Computed values

crystal, space group, case, measured, method, result
alpha-nickel molybdate, C2/m, +2.4% biaxial strain in the (100) plane, "unstrained NiMoO4 (C2/m): ordered moment = 1.45 μB (for Ni, 1.5 K, neutron powder diffraction)", HSE06, largest local spin magnetic moment μ_spin 1.753 Bohr magnetons; E_strain 9.132 meV/atom; mean in-plane normal stress in the tension-positive convention 4.868 GPa
Pd₂Ge₃, P6₃/mmc, -, -, PBEsol+DMFT, max. long-lived d moment (PM state) 0.026 Bohr magnetons; max. d-shell μ_inst 0.781 Bohr magnetons; m*/m_band 1.011
NiCr₂S₄, Fd3̄m, -, -, PET-OMat-S (machine-learned potential), E_f -0.64 eV atom⁻¹
Pt5Ag, P4/mmm, +0.8% biaxial strain in the (100) plane, -, MACE-MPA-0 (machine-learned potential), atomic volume 16.1 Å³/atom
Ga₃AlP₂As₂, Fmm2, +1% biaxial strain in the (100) plane, -, PBEsol+D3, calculated minimum direct band gap 1.213 eV
CoCu₂, P3̄m1, +1.5% biaxial strain in the (0001) plane, -, MEAM (force field), atomic volume 11.8 Å³/atom
CsPbBr₃ (cesium lead tribromide), P4/mbm, -, "CsPbBr3 (Pnma): volume = 39.66 Å³/atom (293 K, diffraction)", PBEsol+D3, atomic volume 38.5 Å³/atom
TiTa₃Co₇Cu, P3m1, -, -, PBEsol+DMFT, max. long-lived d moment (PM state) 0.348 Bohr magnetons; max. d-shell μ_inst 1.629 Bohr magnetons; m*/m_band 1.386
Ta₄SnC₂S, P6̄m2, -, -, r2SCAN, atomic volume 14.7 Å³/atom
Ni₂CuAl₅, P2, -, -, r2SCAN, atomic volume 13.1 Å³/atom
FeAlSn, I4mm, +0.75% biaxial strain in the (001) plane, -, PBEsol, magnetic moment per atom 0.33 μ_B/atom
NbMn₈Co₃, P3m1, -, -, N12, atomic volume 11.2 Å³/atom
MnCo₃Pt₂Ni₂, P4̄m2, -, -, PET-OMat-S (machine-learned potential), minimum optical phonon frequency ω_min at the Γ point (imaginary modes negative) 93.36 cm⁻¹
Co₅RuAl₆, Cmmm, on the lattice of Rh5RuAl6, -, r2SCAN, average nearest-neighbor distance 2.552 Å; avg. NN distance at the Co site (8 neighbors) 2.575 Å
SnPb₂Si₁₃, P4̄2m, -2.4% biaxial strain in the (001) plane, -, r2SCAN, lattice constant a 5.529 Å; length of lattice vector c 11.63 Å; ρ 4.195 g/cc; average nearest-neighbor distance 2.398 Å; distance from lead to the closest atom in its first coordination shell 2.569 Å; d_max from Pb to its first coordination shell 2.578 Å
MnAlSn, P4/nmm, spins 90° spiral, -, PBEsol, average nearest-neighbor distance 2.619 Å